Calculated properties

We ran optB88-vdW on Sn3GeSe4 (space group Pm) (+0.5% biaxial strain in the (001) plane) and found that its mean atomic volume is 28.2 A^3/atom.
We ran SevenNet-l3i5+D3(BJ) (machine-learned potential) on In2GeSiO7 (space group Cm) (+1.5% uniaxial strain along [100]) and found that its mean atomic volume is 12.7 A^3/atom.
Experiment gives BiFeO3 (R3c) a volume of 12.46 Å³/atom (298 K, diffraction). We ran DFT (PBEsol) on BFO (space group R3m) and found that its mean atomic volume is 11.8 A^3/atom.
When RuPt (space group P-6m2) (+3% biaxial strain in the (11-20) plane) is calculated with DFT (r2SCAN), the mean atomic volume is 15.0 A^3/atom.
We ran DFT (PBE) on YGa2InN4 (space group P2/m) and found that its mean atomic volume is 12.1 A^3/atom.
When ordered Ge0.2Si0.8 (space group Imma) is calculated with PET-OMat-S (machine-learned potential), the mean atomic volume is 21.0 A^3/atom.
We ran DFT (PBE) on ordered Sn0.5Si0.5O2 (space group P2_1) (+0.8% biaxial strain in the (100) plane) and found that its mean atomic volume is 18.4 A^3/atom.
When Cd3BiNAs2 (space group P-6m2) (at 6 GPa) is calculated with DFT (PBE), the mean atomic volume is 25.1 A^3/atom.
When InGaAlSb3 (space group P3m1) (+1.2% uniaxial strain along [11-20]) is calculated with MACE-MPA-0 (machine-learned potential), the mean atomic volume is 32.0 A^3/atom.
When Sc5InN6 (space group C2/m) (-0.5% biaxial strain in the (100) plane) is calculated with WC, the mean atomic volume is 11.4 A^3/atom.
When Gd2Mn2Al (space group Cmce) is calculated with PBE+U, the mean atomic volume is 21.4 A^3/atom.
When K2HgTiTe4 (space group I-42m) (-3% biaxial strain in the (001) plane) is calculated with MACE-MPA-0+D3(BJ) (machine-learned potential), the mean atomic volume is 31.5 A^3/atom.